First-principles data

In experiments on AgAlO2 (P63/mmc), the volume is 11.09 Å³/atom (diffraction). When AgAlO2 (space group P63/mmc) is calculated with PET-OMat-S (machine-learned potential), the atomic volume is 11 Å³/atom. When Ag2Ni3As (space group R-3m) is calculated with LDA, the formation enthalpy is 0.0 eV/atom. When tetragonal Ag₃PS₄ (space group I4̄2m) is calculated with r2SCAN (remark: without LO-TO splitting), the top zone-centre optical mode is 488 cm^-1. When hexagonal YRu (space group P6₃/mmc) is calculated with HSE06 (remark: without LO-TO splitting), the top zone-centre optical mode is 332 cm^-1. When orthorhombic Al₂In₂N₂PAs (space group Pmm2) is calculated with r2SCAN, the mean bond length at the Al site for 2-fold coordination is 1.979 angstrom. When tetragonal TiNi₃Zn₂ (space group P4/mmm) is calculated with LDA, the atomic volume is 12 Å³/atom. We ran vdW-DF-cx on Ge2SSeTe2 (space group P3m1) and found that its minimum optical phonon frequency ω_min at the Γ point (imaginary modes negative) is 19.69 cm^-1. When monoclinic CuC₄N₂H₄Cl₂ (space group C2/m) (at 3 GPa) is calculated with r2SCANh, the calculated E_g is 2.2 eV. When tetragonal CsKH₂Cl₄ (space group I422) is calculated with r2SCAN (remark: without LO-TO splitting), the top zone-centre optical mode is 870 cm^-1. When trigonal Ge₂S₂SeTe (space group P3m1) is calculated with rVV10, the single-crystal elastic constant C33 is 40.64 GPa, the single-crystal elastic constant C44 is 5.96 GPa and the Poisson's ratio (Voigt–Reuss–Hill average) is 0.360. We ran WC on tetragonal AcAgOSe (space group P4/nmm) (+1.5% biaxial strain in the (110) plane, other dimensions held) and found that its calculated E_g is 0.8 eV. When orthorhombic In₃Ga₃NPSb₄ (space group Pmm2) is calculated with PBEsol (remark: doubtful: the cell and its end members may not have kept one structure), the formation energy referenced to the Pmm2 phases of In₆NPSb₄ and Ga₆NPSb₄ is 29.73 meV/atom. We ran r2SCAN+rVV10 on Sc3AlN (space group P63/mmc) and found that its DOS near E_F (about ±0.2 eV) is 0.799 states/eV per atom. When Ba2BiTaO6 (space group R-3) is calculated with optB88-vdW, the atomic volume is 16 Å³/atom. We ran PBEsol on orthorhombic TaCu (space group Pmmn) and found that its compression modulus is 193 GPa. We ran PBEsol on VIrNi (space group P63/mmc) and found that its minimum optical phonon frequency ω_min at the Γ point (imaginary modes negative) is 68.87 cm^-1. When hexagonal Ti₆Al₂C (space group P6̄2m) (on the lattice of Ti6Ga2C) is calculated with HSE06, the calculated E_g is 0.0 eV. We ran r2SCAN on orthorhombic Na₃Sr₂CaAsSb₂ (space group Amm2) and found that its average electron effective mass is 0.26 m_0. When hexagonal Ta₃Ti₃Ge₂Si (space group P6̄2m) is calculated with PBEsol (remark: without LO-TO splitting), the top zone-centre optical mode is 497 cm^-1. When PdAu3 (space group I4/mmm) is calculated with r2SCAN, the out-of-plane (c-axis) ρλ product is 10.57 10⁻¹⁶ Ω m² and the energy difference ΔE with respect to the Pmm2 phase is -37.04 meV/atom. We ran r2SCAN on tetragonal MgZrGa₂ (space group P4/mmm) and found that its bulk resistivity at room temperature is 9 μΩ·cm. We ran r2SCAN on tetragonal Mg₂PtAuSb₂ (space group P4̄m2) and found that its mass density is 8.773 g cm⁻³, its ⟨d_NN⟩ is 2.738 angstrom, its mean bond length at the Pt site for 8-fold coordination is 2.730 angstrom and its mean bond length at the Au site for 8-fold coordination is 2.791 angstrom. When trigonal InGaAl₄N₆ (space group P3m1) is calculated with r2SCAN, the atomic volume is 11 Å³/atom. When trigonal HfMo₃Se₂Te₆ (space group P3m1) is calculated with r2SCAN+rVV10, the atomic volume is 25 Å³/atom.